[revPBE+D3] η-AuSn4 [Ccce]: volume = 24.7 Å³ per atom [experiment: AuSn4 (Aea2): volume = 24.84 Å³/atom (diffraction)]
[r2SCANh] vacancy-ordered double perovskite cesium tellurium iodide: volume = 46.4 Å³ per atom
[PET-OMATPES (a learned potential that was trained on r2SCAN), at its own relaxed structure and not DFT's] strontianite (strontium carbonate) [Pnma]: volume = 12.9 Å³ per atom [experiment: volume = 12.84 Å³/atom (diffraction)]
[vdW-DF3-opt2] L12 TaRh3 [Pm-3m]: volume = 14.5 Å³ per atom [experiment: volume = 14.38 Å³/atom (diffraction)]
[r2SCAN] Pt2B [P6_3/mmc]: volume = 12.8 Å³ per atom
[HSEsol] ferrosilite (ferrous metasilicate) [Pbca]: volume = 10.8 Å³ per atom [experiment: volume = 10.94 Å³/atom (297 K, diffraction)]
[B3LYP] C15 TaCo2 [Fd-3m]: volume = 13.9 Å³ per atom [experiment: volume = 12.59 Å³/atom (diffraction)]
[revPBE] B2 YRh: volume = 20.6 Å³ per atom [experiment: volume = 19.77 Å³/atom (diffraction)]